First-principles data

Q: What does vdW-DF-C09 give for ZnPb2Sn2Te5 (R3m, No. 160)?
A: The density of states within about 0.2 eV of the Fermi energy is 0.085 states/eV per atom.

In experiments on Pt3Te4 (R-3m), a = 3.987, c = 35.361 Å (powder X-ray diffraction).
Task: estimate the r2SCAN meta-GGA result for mitrofanovite Pt3Te4.
Answer: lattice parameter a 4.008 Å, c-axis length 36.85 Å, mass density 10.64 g/cc, mean nearest-neighbor separation 2.648 Å, distance from platinum to the closest atom in its first coordination shell 2.613 Å and longest Pt bond length in the first coordination shell 2.745 Å

Q: What does rMS-RPBEl give for ZnCuSi2O6 (R3)?
A: The density of states within about 0.2 eV of the Fermi energy is 0.348 states/eV per atom, the DOS spin polarization near EF is -100 % and the largest atomic spin magnetic moment is 0.663 μB.

Q: What does r2SCAN meta-GGA give for Ni5GaP (P4/mmm, No. 123) (+1% biaxial strain parallel to (100))?
A: The density of states within about 0.2 eV of the Fermi energy is 0.174 states/eV per atom, the strain energy per atom is 2.196 meV/atom and the mean in-plane stress σ∥ (positive = tensile) is 3.005 GPa.

Task: estimate the r2SCAN meta-GGA result for Rb4HfS4 (I-42m, No. 121) (at a pressure of 4 GPa).
Answer: computed minimum vertical band gap 3.415 eV

As measured, unstrained HfSe2 (P-3m1) has a band gap of 1.24 eV (300 K, transmittance and thermoreflectance).
Task: estimate the DFT-LDA result for 1T-HfSe2 (P-3m1) (+3% uniaxial strain along [0001], other dimensions held) (remark: doubtful: the gap is so narrow that the bands may be crossed or inverted).
Answer: computed bandgap 0.07 eV

Task: estimate the vdW-DF3-opt1 result for Cs3NaPd2H4 (Amm2, No. 38).
Answer: me* 0.31 m0

Task: estimate the HSE06 hybrid DFT result for MgSn3N4 (Pm-3m, No. 221).
Answer: ν (Hill average) 0.269, longitudinal sound speed in the polycrystalline material 6.467 km/s, transverse sound velocity vt of the polycrystalline aggregate 3.638 km/s and Debye characteristic temperature from elastic data 517.5 K

Q: What does r2SCAN meta-GGA give for Zr2Hf2Ge3 (C2/m)?
A: The E_f is -0.50 eV per atom.

In experiments on SiC (4H, P63mc), the band gap is 3.28 eV (p-type).
Q: What does r2SCANh give for SiC (Pnnm, No. 58)?
A: The computed bandgap is 1.73 eV.

Q: What does DFT (PBEsol) give for Mg2Gd3In (Cmmm, No. 65)?
A: The density of states within about 0.2 eV of the Fermi energy is 0.976 states/eV per atom, the DOS spin polarization near EF is -24.97 % and the largest atomic spin magnetic moment is 6.930 μB.

Q: What does mBEEF give for Ga4Al4Se7S (P3m1)?
A: The computed minimum vertical band gap is 1.632 eV.

Task: estimate the r2SCAN meta-GGA result for Hf5TaSiC3 (P3m1).
Answer: density of states within about 0.2 eV of the Fermi energy 0.424 states/eV per atom

Q: What does r2SCAN+D3(BJ) give for MgAs4O8 (P-1)?
A: The E_f is -1.41 eV per atom.

Q: What does HISS give for Co4Ge (C2/c, No. 15) (treated as non-magnetic) (remark: doubtful: it includes the strain energy of another functional's geometry)?
A: The ΔE vs. the FM-initialized calculation is 1307 meV per Co atom.

Q: What does HSE06 hybrid DFT give for Sr2Ag2SeTeF2 (P4mm)?
A: The volume per atom is 21.6 Å³/atom.